crystal, space group, system, observed, method, remark, result
Ba2Ir3O8, C2/m, "(110) surface, 16.7 Å film", -, DFT-r2SCAN, -, surface energy 0.81 J/m^2
Ba2LuInSe5, P21, "neutral In vacancy, 36-atom cell, from the pure elements", -, AM05, doubtful: it includes the strain energy of another functional's geometry, defect formation enthalpy ΔHf 3.35 eV
SrSn2Se3, P-3m1, "(10-10) face, 11.1-Å-thick slab", -, DFT-PBEsol, -, surface energy 0.50 J/m^2
ordered Ba0.8Sr0.2O, I4/m, "H substituting for O (H_O) (next to 4 Ba and 2 Sr), 1 out of 20", -, DFT (LDA), -, computed largest eigenvalue gap in the neighborhood of the Fermi level 2.093 eV; computed electronic gap between occupied and empty levels 0.000 eV
Ag2CdGeSe3Te, Cm, "(010) surface, 4.2 Å film", -, DFT-HSE06, -, conduction band minimum below the vacuum level 3.64 eV
ordered In0.6Ga0.4Sb, I-4m2, "(100) face, 9.0-Å-thick slab", -, DFT-r2SCAN, -, conduction band minimum below the vacuum level 4.01 eV
ordered W0.5Mo0.5SSe0.5Te0.5, P3m1, "neutral Mo monovacancy (V_Mo) (next to 6 Te), 36 atoms/cell", -, DFT-HSE06, -, computed electronic gap between occupied and empty levels 0.000 eV
TiRuIrAl, -, "(110) thin film, about 11 Å thick, with thallium in place of the outermost aluminum", -, DFT-r2SCAN, -, computed bandgap 0.00 eV
MgNbPt2, P4/mmm, "(110) face, 6.1-Å-thick slab", -, r²SCAN+SOC, doubtful: it includes the strain energy of another functional's geometry, surface energy 1.99 J/m^2
SnAsSe3, P6_3mc, "2D sheet, number of layers: 3", -, DFT (LDA), -, electronic DOS in a window of about ±0.2 eV centered on the Fermi energy 0.510 states/eV per atom
BeZnS2, I-42d, "(110) face, 7.2-Å-thick slab", -, DFT-r2SCAN, -, surface energy 0.60 J/m^2
Ga2S5, I4/m, -, -, HLE17, -, electron effective mass 0.45 m_e
Nb3Si2, P4/mbm, -, -, DFT-HSE06, doubtful: it includes the strain energy of another functional's geometry, formation energy per atom -0.78 eV/atom
MgLa4Cu, P4/mmm, -, -, DFT-HSE06, -, computed bandgap 0.00 eV
Ra2PbTeO6, Fm-3m, "(110) surface, 6.2 Å film", -, HISS, -, computed bandgap 4.26 eV
ZrCo2Zn, Fm-3m, "Al substituting for Co (Al_Co), 1 out of 16", -, SevenNet-l3i5 (machine-learned potential), -, substitution energy 0.01 eV
Pd6AuSb2, C2/m, -, -, PET-OMat-S (machine-learned potential), without LO-TO splitting, highest-frequency Γ mode without LO–TO splitting 185 1/cm
Mg3N2, Ia-3, "Sn substituting for Mg (Sn_Mg), 1 out of 24", "undoped Mg3N2 (anti-bixbyite, Ia-3): band gap 2.8 eV", GW (G0W0@r²SCAN), -, computed largest eigenvalue gap in the neighborhood of the Fermi level 1.180 eV; computed electronic gap between occupied and empty levels 0.837 eV
orthorhombic perovskite KNbO3, -, "Ba substituting for K (Ba_K), 1 out of 6", -, BLYP, doubtful: it includes the strain energy of another functional's geometry, substitution energy -2.03 eV
Sr2Pt4AlSi3, C222, -, -, BEEF-vdW, -, electronic DOS in a window of about ±0.4 eV centered on the Fermi energy 0.537 states/eV per atom
MgCuAgTiS4, I-4, -, -, HLE17, doubtful, mh* (harmonic average over directions) 1.687 m_e
MnS2O6F2, P-3, "neutral interstitial Cu atom (Cu_i), 33 atoms/cell", -, DFT-HSE06, doubtful, computed largest eigenvalue gap in the neighborhood of the Fermi level 2.947 eV; computed electronic gap between occupied and empty levels 2.756 eV; total spin magnetic moment of the cell 14 μB; largest local magnetic moment (spin contribution) 4.649 μB
La5In3O, Fmmm, "Ge substituting for In (Ge_In) (9-fold site), 1 out of 12", -, DFT-PBEsol, -, substitution energy -0.74 eV
BaTeSe2, C2/c, "(001) face, 3.6-Å-thick slab", -, DFT-r2SCAN, -, surface energy 0.26 J/m^2
Sr8BiSb3O2, Amm2, -, -, DFT-PBEsol, doubtful: a reported test of magnetic order or of stability may not show what is said of it, computed bandgap 0.89 eV
CsIO3, R3m, under -1.6% of biaxial strain in the (0001) plane, "unstrained CsIO3 (R3m): a = 6.605, c = 8.087 Å (296 K, diffraction)", DFT-PBEsol, -, length of lattice vector a 6.409 Å; lattice parameter c 8.064 Å
ordered Mg0.25Cd0.25Hg0.5Te, I-42m, -, -, DFT-HSE06, -, computed largest eigenvalue gap in the neighborhood of the Fermi level 1.065 eV; computed electronic gap between occupied and empty levels 1.065 eV
IrCuZn6, Pmm2, "Au substituting for Cu (Au_Cu), 1 out of 4", -, BEEF-vdW, -, electronic DOS in a window of about ±0.4 eV centered on the Fermi energy 0.295 states/eV per atom
Zr4Zn2ON, Amm2, -, -, DFT-HSE06, -, computed bandgap 0.00 eV
RbK2OsO4, I-4m2, "(100) face, 6.3-Å-thick slab", -, r²SCAN+rVV10, doubtful: the reference from which the result counts may be unsound, surface energy 0.57 J/m^2
Cs2NaTlF6, Fm-3m, "Si substituting for Tl, 1 in 4", -, DFT-PBEsol, "doubtful: the k-mesh, or the interpolation on it, may be too coarse", total spin magnetic moment of the cell 0.395 μB; largest local magnetic moment (spin contribution) 0.031 μB
AgCu8, R-3, -, -, DFT-HSE06, -, electronic DOS in a window of about ±0.2 eV centered on the Fermi energy 0.233 states/eV per atom